formula	symmetry	system	theory	remark	result	measured
chalcopyrite GaP₀.₅As₀.₅	-	(110)-oriented surface, 13.7-Å-thick slab	HSE06@PBE	-	electron affinity 4.0 eV	-
zirconium dioxide	-	(010)-oriented slab, thickness of about 8 Å, with substitution of the outermost Zr by Ti	LDA	-	electron affinity 2.8 eV	-
Sr	Fm-3m	La substituting for Sr, 12.5% La	PBEsol	doubtful	total magnetization of the cell 1.083 μB	-
face-centered cubic aluminum	-	(111)-oriented surface, 4.7-Å-thick slab	LDA	doubtful	N(E) within ~0.2 eV of E_F 0.596 states/eV per atom	-
ordered AlP₀.₄As₀.₆	#119	Sn at the Al position (next to 4 As), 1 of 15 replaced	r2SCAN	-	unit-cell parameter a 3.972 Å; c 28.14 Å; average nearest-neighbor distance at the 4-coordinate dopant site 2.635 Å; volume change per atom 1.491 %	-
orthorhombic lanthanum cuprate	-	neutral Cu vacancy defect, simulation box of 28 atoms	PBE	-	mean radial shift ⟨Δr⟩ of the defect's first neighbours (negative if inward) 0.096 Å; maximum host-atom displacement 0.167 Å	-
ordered Zr₀.₅Ti₀.₅O₂	#12	(100)-oriented surface, 15.6-Å-thick slab	PBE	-	surface formation energy 0.8 J/m²	-
ordered Hf₀.₅Ti₀.₅N	#187	(112̄0)-oriented surface, 7.6-Å-thick slab	PBEsol	-	N(E) within ~0.2 eV of E_F 0.616 states/eV per atom	-
ordered Sc₀.₇₅Al₀.₂₅N	#221	neutral O at an interstitial site, simulation box of 32 atoms	r2SCAN	-	total magnetization of the cell 2 μB; largest atomic spin magnetic moment 0.378 μB	-
ordered Hf₀.₅Zr₀.₅S₂	#11	-	vdW-DF	-	hole effective mass (harmonic mean over directions) 0.644 m0	-
CoPdSi2	P21	-	LDA	-	N(E) within ~0.2 eV of E_F 0.421 states/eV per atom	-
cubic boron arsenide	#216	(110)-oriented surface, 11.8-Å-thick slab	r2SCAN+D3(BJ)	-	calculated bandgap energy 0.4 eV	BAs (cubic, F-43m): band gap 2.1 eV (single crystal, (110) face, approximate, interior of cleaved surface, p-type, possible tip-induced band bending, scanning tunnelling spectroscopy)
dicalcium nitride	#166	-	PBEsol	-	average volume per atom 23 A^3/atom	volume 24.02 Å³/atom (298 K, diffraction)
MoVSTe₃	#156	-	rVV10	-	N(E) within ~0.4 eV of E_F 0.495 states/eV per atom; spin polarisation in the vicinity of the Fermi level -22.92 %; largest atomic spin magnetic moment 0.688 μB	-
Sc₃In₂GaN₆ (scandium indium gallium nitride)	#12	(100)-oriented surface, 14.5-Å-thick slab	PBE	-	average nearest-neighbor distance 2.155 Å; slab thickness d between the centres of the outermost atoms 12.90 Å; minimum interatomic distance 1.987 Å	-
NaLiCa₂H₂Si₂O₈	#1	-	PBEsol	-	effective mass of electrons 0.47 m0	-
CdMg3O4	Amm2	-	MACE-MPA-0+D3(BJ) (machine-learned potential)	-	B_0 99 GPa	-
antimony(III) telluride	-	nanosheet	LDA	-	electron affinity 4.3 eV	-
Cd₃SeS₂	#44	(100)-oriented surface, 10.4-Å-thick slab	PBEsol	-	IP 5.8 eV	-
ordered GeAs₀.₅P₀.₅	#8	nanosheet, 2L	PBE+D3(BJ)	-	calculated min. direct gap 0.999 eV	-
YGaO₃ (yttrium gallium oxide)	#161	-	PBE	-	average volume per atom 12 A^3/atom	-
Cu2NF	P-4m2	neutral Cu vacancy, 32-atom cell, from the pure elements	LDA	doubtful: it includes the strain energy of another functional's geometry	E_form 1.6 eV	-
ordered AlP₀.₇₅As₀.₂₅	#38	neutral Al-on-As antisite defect, (001) biaxial strain ε = -1%, 32-atom cell, relative to the pure elements	revPBE	doubtful: it includes the strain energy of another functional's geometry	E_form 3.7 eV	-
HfZrCN	#160	neutral Zr vacancy defect, simulation box of 28 atoms	PBE	-	mean radial shift ⟨Δr⟩ of the defect's first neighbours (negative if inward) 0.110 Å; maximum host-atom displacement 0.129 Å	-
Ti₃SnO₈ (titanium tin oxide)	#21	-	PBE	-	ΔH_f -2.7 eV atom⁻¹	-
Zr₃S₄Se₂	#12	-	PBE+D3(BJ)	-	mean interlayer distance 5.854 Å	-
Li-Mg compound Li₇Mg	#187	neutral H at an interstitial site, simulation box of 48 atoms	PBEsol	-	N(E) within ~0.4 eV of E_F 0.432 states/eV per atom	-
rock-salt PbTe	Fm-3m	(001) surface, 9.7 Å film	optB88-vdW	-	surface formation energy 0.4 J/m²	-
diniobium carbide	#164	(101̄0)-oriented surface, 8.1-Å-thick slab	MACE-MPA-0 (machine-learned potential)	-	surface formation energy 2.7 J/m²	-
niobium	#229	(001)-oriented surface, 11.4-Å-thick slab	r2SCAN+SOC	-	work function 3.5 eV	work function 4.02 eV (bcc, single crystal, (001) face)
Tl₂ZnGeSe₄	#121	neutral Zn vacancy defect, pure-element reservoirs, 32-atom supercell	PBEsol	-	E_form 2.5 eV	-
ordered Sn₀.₂₅Ge₀.₇₅Te	#8	neutral Te vacancy defect (site 2 of 3), simulation box of 24 atoms	PBEsol	-	mean radial shift ⟨Δr⟩ of the defect's first neighbours (negative if inward) -0.592 Å; maximum host-atom displacement 3.152 Å	-